DFT results

According to r²SCAN, ZrFe₃Si₂ (202̄1) in P6/mmm, No. 191 has a work function φ of 4.2 eV.
According to r2SCAN+rVV10, K5Te3 in I4/m has a mass per unit volume of 3.24 g/cm3, a signed distance to the hull of all other phases (positive above) of -20 meV atom⁻¹ and an E_coh per atom of 2.69 eV per atom.
According to r2SCAN+rVV10, NaCd₂InTe₄ in I4̄, No. 82 has a mass per unit volume of 5.04 g/cm3, a signed distance to the hull of all other phases (positive above) of 35 meV atom⁻¹ and an E_coh per atom of 2.63 eV per atom.
According to r2SCAN+rVV10, HgSb2 in P-3m1 has a volume per atom of 29 Å^3/atom.
At the r²SCAN level, PbCl2-type YbH₂ shows a ΔE_f of -0.7 eV per atom. In the lab, it shows a formation enthalpy of -42.1 kcal/mol (298 K).
At the r²SCAN level, Er₂Ni₁₂As₇ in P6̄, No. 174 (remark: 4f moments left out) shows a total magnetic moment per atom of 0.0 μB per atom.
At the r2SCAN+rVV10 level, Hf₂Sb₃Te in Pnnm, No. 58 shows an ω_p,mid/ω_p,max (principal values) of 0.93, an integrated solar absorptance A_sol of an optically flat surface of 48 %, a light transmittance τ_v of a layer of thickness 10 nm under daylight illumination of 21 %, a negative of the ratio of the real to the imaginary part of the permittivity at 633 nm of 0.00, a reflectance (633 nm) of 50 % and a reflectance difference between polarizations at 633 nm of 3 points.
At the r2SCAN+rVV10 level, Cs₂SmF₅ in Pnma, No. 62 shows a shear elastic modulus of 14 GPa and an E-modulus of 35 GPa.
According to HSE06, Mg₃(BO₃)₂ in Pnnm, No. 58 has a volume per atom of 9 Å^3/atom. When it is measured, the volume is 9.29 Å³/atom (diffraction).
At the r2SCAN, for the best-conducting or the mean polarisation level, Li₂NiIn in F4̄3m, No. 216 shows a ħω_p of the lowest plasmon (most conductive polarisation or polarisation average) of 4.07 eV.
According to HSE06, Ca₃Ga₂Hf₂SiO₁₂ in I4₁/acd, No. 142 has a total magnetic moment per atom of 0.0 μB per atom.
At the PBEsol level, Ca₂CoTaO₆ in P2₁/m, No. 11 shows a mass per unit volume of 6.29 g/cm3 and a signed distance to the hull of all other phases (positive above) of 63 meV atom⁻¹.
At the AMSET without the carriers' screening of phonons (r2SCAN's bands fitted to HSE06's, with spin-orbit coupling) level, Ag2PdO2 in Immm shows a POP share of the total hole scattering rate at 600 K (pure crystal) of 94 %, a thermoelectric power factor (PF) anisotropy ratio, best/worst axis, with hole doping optimized for the best axis (AMSET, T = 600 K) of 4.6, a (S²σ)_max for hole doping along the highest-PF axis (AMSET, T = 600 K) of 19.7 μW/(cm K²), a hole conductivity σ_p from AMSET (10¹⁹ holes/cm³, 600 K) of 13 S/cm and a hole drift mobility μ computed using AMSET at a carrier density of 10¹⁹ cm⁻³ and 600 K of 8 cm²/Vs.
According to r²SCAN, bcc Ta has a mass per unit volume of 16.65 g/cm3, a signed distance to the hull of all other phases (positive above) of 9 meV atom⁻¹, an E_coh per atom of 7.96 eV per atom and a density of states at the Fermi level of 1.23 per eV per atom. Experiment gives Ta (Im-3m) a density of 16.6 g/cm³ (cubic) and a cohesive energy of 8.1 eV per atom (bcc).
At the AMSET (r2SCAN's bands fitted to HSE06's, with spin-orbit coupling) level, CdGeP₂ chalcopyrite (temperature: 300, bands: hse06, carriers: holes, doping: 19) shows a Seebeck coefficient calculated with AMSET at 300 K and a hole concentration of 10¹⁹ cm⁻³ of 190 μV K⁻¹, a peak thermoelectric power factor (PF) for holes calculated with AMSET at 300 K of 16.1 μW/(cm K²), a (S²σ)_max for hole doping along the highest-PF axis (AMSET, T = 300 K) of 17.4 μW/(cm K²), a thermoelectric power factor (PF) anisotropy ratio, best/worst axis, with hole doping optimized for the best axis (AMSET, T = 300 K) of 1.2 and a peak p-type ZT at 300 K with an assumed lattice thermal conductivity of 0.26.
At the G0W0@r2SCAN (with r2SCAN's spin-orbit coupling added) level, LaScS₃ in Pnma, No. 62 shows a minimum vertical band gap from one-shot GW with spin-orbit coupling of 3.37 eV and a computed E_g,dir − E_g (G0W0+SOC) of 0.00 eV.